First-principles data

Measurements on InBa3S4Cl (I4/mcm) find a volume of 27.93 Å³/atom (296 K, diffraction). MS2 predicts that InBa3S4Cl (I4/mcm) has a volume of 28 Å3/atom. As measured, YbCl2 (Pbca) has a volume of 25.61 Å³/atom (diffraction). BLYP gives YbCl2 (ytterbium(II) chloride) (Pbca) a volume of 27 Å3/atom. Experiment gives EuTe (Fm-3m) a volume of 35.68 Å³/atom (diffraction). r2SCAN+rVV10, at 300 K with vibrations predicts that rock-salt europium telluride has a volume of 35 Å3/atom. In the lab, Ba3GeS5 (Pnma) shows a volume of 27.49 Å³/atom (296 K, diffraction). PBE0 gives Ba3GeS5 (Pnma) a volume of 28 Å3/atom. As measured, HgF (I4/mmm) has a volume of 18.25 Å³/atom (diffraction). r²SCAN predicts that HgF (mercurous fluoride) (I4/mmm) has a volume of 18 Å3/atom. As measured, LuB2 (P6/mmm) has a volume of 11.26 Å³/atom (diffraction). r2SCAN0 gives AlB2-type lutetium diboride a volume of 11 Å3/atom. In experiments on YGa (Cmcm), the volume is 23.79 Å³/atom (diffraction). r²SCAN predicts that YGa intermetallic (Cmcm) has a volume of 24 Å3/atom. When Cr2Zr (Fd-3m) is measured, the volume is 15.65 Å³/atom (diffraction). revPBE+D3 predicts that C15 Cr2Zr has a volume of 14 Å3/atom. Experiment gives K2Ti6O13 (C2/m) a volume of 12.73 Å³/atom (diffraction). PBE0 predicts that jeppeite (potassium hexatitanate) has a volume of 13 Å3/atom. In the lab, Ba6BiB3S12 (P21/c) shows a volume of 25.68 Å³/atom (293 K, diffraction). rev-vdW-DF2 gives Ba6BiB3S12 (P21/c) a volume of 25 Å3/atom. Experimentally, YS (Fm-3m) has a volume of 20.65 Å³/atom (diffraction). LDA gives NaCl-type yttrium monosulfide a volume of 20 Å3/atom. HSE predicts that MnGeP2 (I-42d) has a volume of 21 Å3/atom. r2SCAN+rVV10 gives CsCl-type InPd a volume of 17 Å3/atom. Experimentally, BaTe (Fm-3m) has a volume of 42.62 Å³/atom (diffraction). SCAN predicts that rock-salt barium telluride has a volume of 44 Å3/atom. rev-vdW-DF2 predicts that the molybdenum germanide Mo5Ge3 (P6_3/mcm) has a volume of 15 Å3/atom. As measured, CuFeSe2 (P-42c) has a volume of 21.12 Å³/atom (diffraction). optB86b-vdW gives CuFeSe2 (copper iron selenide) (P-42m) a volume of 20 Å3/atom. As measured, Al2Mn3Si3O12 (Ia-3d) has a volume of 9.79 Å³/atom (261 K, diffraction). revPBE+D3 gives spessartine (Al2Mn3Si3O12) (remark: D3 may have made this false) a volume of 10 Å3/atom. revPBE+D3 predicts that TaFe2 (P63/mmc) has a volume of 12 Å3/atom. In the lab, KOH (P21/c) shows a volume of 14.04 Å³/atom (diffraction). r2SCAN+D3 predicts that KOH (potassium hydroxide) (P2_1/c) has a volume of 13 Å3/atom. When BaGa4Se7 (Pc) is measured, the volume is 26.01 Å³/atom (93 K, diffraction). BEEF-vdW predicts that BaGa4Se7 (BGSe) (Pc) has a volume of 28 Å3/atom. vdW-DF3-opt2 predicts that Cu3Au-type Cu3Pt has a volume of 13 Å3/atom. Measurements on Lu2O3 (Ia-3) find a volume of 14.04 Å³/atom (diffraction). rVV10 predicts that cubic lutetium oxide has a volume of 14 Å3/atom. PBEsol, at 300 K with vibrations, on the crystal relaxed again in that gives rhombohedral boron carbide a volume of 7 Å3/atom. B3LYP predicts that Zn2P2S6 (zinc phosphorus trisulfide) (C2/m) (remark: it relaxed far from the starting structure) has a volume of 35 Å3/atom.